Q: What does rev-vdW-DF2 give for TaNiAl₂ (I4/mmm)?
A: The volume is 14.7 Å³ per atom.

Q: What does DFT-PBE give for HfZr₃O₈ (P4̄m2)?
A: The volume is 11.5 Å³ per atom.

Task: estimate the optB88-vdW result for SrAl₂ZrO₆ (R32).
Answer: volume 10.5 Å³ per atom

Q: What does DFT-PBE give for LiAuCl₂ (R3̄m) (at 9 gigapascals)?
A: The volume is 16.6 Å³ per atom.

Q: What does DFT-PBE give for cubic GeTe (Fm-3m) (-3% biaxial strain in the (001) plane)?
A: The volume is 26.0 Å³ per atom.
Measurements on unstrained GeTe (Fm-3m) find a volume of 27.27 Å³/atom (diffraction).

Q: What does DFT-PBEsol give for AgCu₂Sn (Pmmn)?
A: The volume is 15.3 Å³ per atom.

Q: What does SevenNet-l3i5 (machine-learned potential) give for h-BN-type MgO (initial space group P63/mmc)?
A: The volume is 11.4 Å³ per atom.
Measurements on MgO (Fm-3m) find a volume of 9.34 Å³/atom (296 K, diffraction).

Q: What does DFT-PBE give for RuW₂NbO₈ (Cmmm)?
A: The volume is 11.4 Å³ per atom.

Q: What does SevenNet-l3i5 (machine-learned potential) give for Hf4CrCN4 (R3m)?
A: The volume is 11.4 Å³ per atom.

Q: What does DFT (r2SCAN) give for CaTiMoO6 (P312)?
A: The volume is 12.6 Å³ per atom.

Task: estimate the DFT-PBEsol result for Ga₆Al₂NAs₇ (P3m1).
Answer: volume 21.3 Å³ per atom

Task: estimate the PET-OMAD-S (machine-learned potential) result for CuPt₇ (Fm3̄m) (-1% uniaxial deformation along [110]).
Answer: volume 14.6 Å³ per atom
As measured, unstrained CuPt7 (Fm-3m) has a volume of 14.77 Å³/atom (diffraction).

Q: What does MACE-MPA-0 (machine-learned potential) give for HfV (P6̄m2)?
A: The volume is 18.0 Å³ per atom.

Task: estimate the GFN1-xTB (tight binding) result for Al₃P₂As (Cm).
Answer: volume 21.4 Å³ per atom

Task: estimate the r2SCAN+D3(BJ) result for PbHgS₂ (R3m).
Answer: volume 23.4 Å³ per atom

Q: What does DFT-PBE give for Pb3Zn3Sb2WO14 (P321)?
A: The volume is 16.0 Å³ per atom.

Task: estimate the r2SCAN+rVV10 result for WMo₆ (Fmmm).
Answer: volume 15.6 Å³ per atom

Q: What does PET-OMat-S (machine-learned potential) give for TiZrN2 (P-6m2)?
A: The volume is 11.2 Å³ per atom.

Task: estimate the PET-OMAD-S (machine-learned potential) result for W₂Mg₃ (Fmmm).
Answer: volume 17.3 Å³ per atom

Task: estimate the DFT-PBE result for PbSiO₄ (Cmmm).
Answer: volume 11.3 Å³ per atom

Task: estimate the PBE+D3(BJ) result for AsSb₃Se₃Te₃ (Cm) (at 6 gigapascals).
Answer: volume 24.7 Å³ per atom

Q: What does DFT-PBEsol give for Pb2HfZrO6 (Fm-3m)?
A: The volume is 14.1 Å³ per atom.

Q: What does PET-MAD-S 1.6 (machine-learned potential) give for Co₃NiSi₈ (Cmmm) (+4.5% uniaxial deformation along [100])?
A: The volume is 12.8 Å³ per atom.

Q: What does MACE-MPA-0+D3(BJ) (machine-learned potential) give for GaAlS₃ (C2/m)?
A: The volume is 18.8 Å³ per atom.

Q: What does DFT (LDA) give for cubic SrTiO₃ (+3% equibiaxial strain in (001))?
A: The volume is 12.0 Å³ per atom.
Measurements on unstrained SrTiO3 (Pm-3m) find a volume of 11.91 Å³/atom (diffraction).

Task: estimate the PET-OMat-S+D3(BJ) (machine-learned potential) result for HgCdC2O6 (R-3) (+1.5% biaxial strain in the (0001) plane).
Answer: volume 12.3 Å³ per atom

Task: estimate the DFT-PBE result for IrPtGeSi (Pm).
Answer: volume 15.6 Å³ per atom

Q: What does PET-OMAD-S (machine-learned potential) give for Ge₃Si (P3̄m1)?
A: The volume is 22.0 Å³ per atom.

Task: estimate the SCC-DFTB (tight binding) result for Si-XII (-0.5% equibiaxial strain in (0001)).
Answer: volume 18.1 Å³ per atom
In the lab, unstrained Si (Fd-3m) shows a volume of 20.02 Å³/atom (300 K, diffraction).

Task: estimate the PBE+D3(BJ) result for CaHg₂Sb₂ (I4/mmm).
Answer: volume 28.6 Å³ per atom

Task: estimate the PET-MAD-S 1.6+D3(BJ) (machine-learned potential) result for Co₂GeSi (P2₁) (+2.4% uniaxial deformation along [001]).
Answer: volume 11.1 Å³ per atom

Task: estimate the PBE+D3(BJ) result for AuSbPBr (P3m1) (at 1 gigapascals).
Answer: volume 24.8 Å³ per atom